DFT results

According to HSE12s, orthorhombic Fe₅Ni₃B₄ [Amm2] has a density of states within about 0.4 eV of the Fermi level of 0.251 states/eV per atom, a spin polarisation near the Fermi level of -18.27 % and a largest spin moment on one atom of 3.267 μB.
At the DFT (r2SCAN) level, cubic K₃ReH₆ [Fm3̄m] shows a volume of 16 Å³/atom.
According to PBEsol+SOC, a phosphorus substitutional on silicon (site 2 of 5) in rhombohedral Ti₂Si₅C₇ [R3m] (20% P) (remark: doubtful: the moment doesn't fit the electron count, so bands are partly filled on this k-mesh) has a net spin moment of the cell of 0.708 μB, a largest spin moment on one atom of 0.372 μB and a largest orbital moment on one atom, in size of 0.006 μB.
According to DFT-PBEsol, Sc substituting for Zn in ZnTe [F-43m] (1 in 16) has a substitution energy of -0.1 eV.
According to DFT (r2SCAN), the monoclinic Fe₂P₂O₇(010) surface [C2/m] (8.0 Å film) has an ionization energy of 4.2 eV.
At the vdW-DF3-opt2 level, Na substituting for Hf (12-fold site) in Hf5Te4 [I4/m] (1 in 15) (remark: doubtful: it includes the strain energy of another functional's geometry) shows a substitution energy of 1.7 eV.
According to r²SCAN+SOC, the (100) surface of ZrTaC2 [P4/nmm] (9.6 Å film) has a calculated band gap of 0.0 eV.
At the hybrid DFT (HSE06) level, a neutral zirconium antisite on the tantalum site in orthorhombic ZrTiTa₂Si₈ [Amm2] (36-atom cell, from the pure elements) (remark: doubtful: it includes the strain energy of another functional's geometry) shows a formation energy of -1.2 eV.
According to MACE-MPA-0+D3(BJ) (machine-learned potential), a neutral sodium antisite on the rubidium site in cubic Rb₂NaAsF₆ [Fm3̄m] (40-atom cell, from the pure elements) has a formation energy of 0.7 eV.
At the rev-vdW-DF2 level, CaC12 [P6/mmm] shows a volume of 9 Å³/atom.
At the HISS level, a neutral manganese monovacancy in monoclinic NaMnO₄ [P2₁/c] (24-atom cell) (remark: doubtful) shows a calculated widest gap near the Fermi level of 1.184 eV.
At the DFT (r2SCAN) level, a neutral rubidium interstitial in monoclinic Rb₂CaZn₂S₄ [C2/m] (36-atom cell) shows a largest shift of a host atom of 0.542 Å.
At the DFT-PBEsol level, hexagonal GdNiAl [P6̄2m] shows a lattice constant a of 6.828 Å and a lattice constant c of 3.958 Å. Experimentally, it has a = 7.013, c = 3.914 Å (polycrystal, powder X-ray diffraction).
At the SCAN level, a two-dimensional (2D) nanosheet of orthorhombic Pb₃CdSSe₃ [Imm2] (1 layer) (remark: doubtful: it includes the strain energy of another functional's geometry) shows a formation energy of -0.5 eV/atom.
At the HSEsol level, the orthorhombic V₁₁Pt(001) surface [Immm] (18.7 Å film) (remark: doubtful: it includes the strain energy of another functional's geometry) shows a surface energy of 3.3 J/m2.
At the DFT (r2SCAN) level, a hafnium substitutional on vanadium in rhombohedral Nb₂V₃Al [R3̄m] (1 in 12) shows a lattice constant a of 4.938 Å, a lattice constant c of 13.25 Å, a mean distance from the doped site to its 6 nearest neighbours of 2.680 Å and a change in volume per atom of 2.534 %.
At the rVV10 level, a two-dimensional (2D) nanosheet of monoclinic TiSnTaS₆ [Cm] (1 layer) shows a cleavage energy of 0.4 J/m2.
At the PBEsol+D3(BJ) level, InGaS2 [P63mc] shows a hole mass (harmonic mean over directions) of 0.321 m_e.
According to DFT-PBEsol, the rhombohedral La₄Zn₃Ga(112̄0) surface [R3̄m] (7.8 Å film) (remark: doubtful: the cell's symmetry or starting geometry may have kept it from a lower structure) has a work function of 3.2 eV.
According to hybrid DFT (HSE06), HgS [Pmmn] has a calculated band gap of 0.8 eV. As measured, HgS (hexagonal, P3121) has a band gap of 2.0 eV (300 K).
At the DFT (r2SCAN) level, a neutral platinum monovacancy (12-fold site) in tetragonal Pt₅CuP [P4/mmm] (28-atom cell, from the pure elements) shows a formation energy of 1.1 eV.
At the DFT (LDA) level, the B2 KF(110) surface (11.2 Å film) shows an ionization energy of 5.8 eV. In the lab, KF (Fm-3m) shows an ionisation energy of 10.44 eV (photoelectric threshold).
According to DFT (r2SCAN), an iron substitutional on chromium in cubic CrRh₃ [Pm3̄m] (1 in 8) has a density of states within about 0.4 eV of the Fermi level of 0.995 states/eV per atom, a spin polarisation near the Fermi level of 24.74 %, a net spin moment of the cell of 14.81 μB and a largest spin moment on one atom of 3.340 μB.
According to DFT-PBEsol, a phosphorus substitutional on sulfur in monoclinic FeSeS [P2₁/c] (1 in 8) (remark: doubtful: the moment doesn't fit the electron count, so bands are partly filled on this k-mesh) has a net spin moment of the cell of 0.889 μB and a largest spin moment on one atom of 0.402 μB.
At the DFT (r2SCAN) level, a neutral hafnium antisite on the vanadium site in rhombohedral Hf₂V₃Co [R3̄m] (24-atom cell) shows a density of states within about 0.4 eV of the Fermi level of 0.927 states/eV per atom.
According to DFT (r2SCAN), the (11-20) surface of InGa2AlP4 [P3m1] (5.9 Å film) has a surface energy of 0.8 J/m2.
At the DFT-PBEsol level, the high-temperature BaGeO₃(100) surface (6.8 Å film) shows a surface energy of 0.6 J/m2.
According to hybrid DFT (HSE06), the trigonal MgLaCuP₂(112̄0) surface [P3m1] (6.2 Å film) has a calculated band gap of 1.1 eV.
According to hybrid DFT (HSE06), orthorhombic perovskite NaFeF₃ has a net magnetic moment of 0.8 μB/atom.
According to r²SCAN+SOC, the orthorhombic NbW₃Mo₂(110) surface [Imma] (8.1 Å film) has a density of states within about 0.2 eV of the Fermi level of 0.711 states/eV per atom.
At the N12 level, the monoclinic La₈AgCu₂(110) surface [C2/m] (14.9 Å film) shows a density of states within about 0.2 eV of the Fermi level of 1.510 states/eV per atom.
At the DFT (r2SCAN) level, a hafnium substitutional on tantalum (12-fold site) in tetragonal Ta₃B₂ [P4/mbm] (1 in 24) shows a substitution energy of 0.8 eV.